{"compound": "Rb2TaCl3F", "space_group": "Immm", "method": "hybrid DFT (HSE06)", "near-Fermi-level density of states (DOS, window half-width ≈ 0.2 eV) [states/eV per atom]": 0.511}
{"compound": "SnGeSe4", "space_group": "C2", "system": "[100] axis strained by -3%, remaining dimensions unchanged", "method": "hybrid DFT (HSE06)", "avg. NN distance r_NN [Å]": 2.390, "shortest Ge–neighbor distance in the first coordination shell [Å]": 2.358, "first-shell Ge bond distance (max.) [Å]": 2.360}
{"compound": "SrAlF6", "space_group": "Fm-3m", "system": "+1.2% equibiaxial strain in (001)", "method": "DFT (r2SCAN)", "near-Fermi-level density of states (DOS, window half-width ≈ 0.2 eV) [states/eV per atom]": 1.704, "E_strained − E_unstrained [meV atom⁻¹]": 2.262, "avg. in-plane stress (+ = tension) [GPa]": 1.494}
{"compound": "Cs2Hg3Zr2S8", "space_group": "P-1", "method": "HSE12s", "mean atomic volume [Å³/atom]": 31.1}
{"compound": "In3GaN2As2", "space_group": "Cm", "system": "+0.5% equibiaxial strain in (010)", "method": "hybrid DFT (HSE06)", "E_strained − E_unstrained [meV atom⁻¹]": 0.540, "avg. in-plane stress (+ = tension) [GPa]": 0.892}
{"compound": "AgC2N3", "space_group": "Cmcm", "method": "r2SCAN+D3(BJ)", "mean atomic volume [Å³/atom]": 13.5, "experiment": "AgC2N3 (Pnma): volume 14.53 Å³/atom (diffraction)"}
{"compound": "ScPt2Cd", "space_group": "I-4m2", "method": "DFT (PBEsol)", "near-Fermi-level density of states (DOS, window half-width ≈ 0.2 eV) [states/eV per atom]": 0.344, "average Fermi velocity [10⁵ m/s]": 5.622, "polycrystalline shear modulus in the Voigt-Reuss-Hill approximation [GPa]": 57.26, "E_VRH [GPa]": 153.9, "c11 [GPa]": 221.8, "c12 [GPa]": 159.1}
{"compound": "HfScIn", "space_group": "P4/nmm", "method": "rMS-RPBEl", "mean atomic volume [Å³/atom]": 23.7}